Q: What does r2SCANh give for BaZnP₂O₇ (No. 2)?
A: The high-frequency dielectric constant is 2.76.

Q: What does LC-ωPBE give for KNb₃O₈ (No. 63) (at the r²SCAN equilibrium geometry)?
A: The theoretical bandgap is 9.62 eV.
When it is measured, the optical gap is 3.7 eV (at an unstated temperature, on a powder).

Task: estimate the optB86b-vdW result for HgIn2Te4 (I-42m).
Answer: C33 37.6 GPa, C44 17.8 GPa and C66 23.6 GPa
Experimentally, HgIn2Te4 (I-42m) has a C33 of 44.7 GPa (defect stannite, single crystal, 77 K or room temperature, ultrasonic pulse superposition), a C44 of 21.4 GPa (defect stannite, single crystal, 77 K, ultrasonic) and a C66 of 24.1 GPa (defect stannite, single crystal, ultrasonic pulse superposition).

Q: What does CAM-B3LYP give for Ba₂GdInTe₅ (No. 36) (at the r2SCAN+rVV10 geometry)?
A: The theoretical bandgap is 3.78 eV.